{"compound": "Na3MoO3F3", "space_group": "R3", "system": "-3% biaxial strain in the (0001) plane", "method": "r²SCAN", "cell length a [Å]": 5.423, "c [Å]": 14.96, "ρ [g/cm^3]": 3.528, "mean nearest-neighbour distance [Å]": 2.006, "minimum first-shell coordination distance d_min of Na [Å]": 2.201, "longest Na–X distance (X = first-shell neighbor) [Å]": 2.397, "measured": "unstrained Na3MoO3F3 (R3): a = 5.631, c = 14.546 Å (diffraction)"}
{"compound": "YScCu2O2Te2", "space_group": "P4mm", "method": "MACE-MPA-0 (machine-learned potential)", "volume per atom [Å³/atom]": 18.3}
{"compound": "Ga4AlP2BiSb2", "space_group": "Cm", "method": "rev-vdW-DF2", "remark": "doubtful: it includes the strain energy of another functional's geometry", "ΔEf [eV per atom]": -0.18}
{"compound": "tetragonal rutile SnO2", "system": "+1.5% biaxial strain in the (100) plane, other dimensions held", "method": "WC", "total energy per atom referenced to zero strain [meV atom⁻¹]": 7.603, "average of the two in-plane principal stresses (tension taken as positive) [GPa]": 6.502}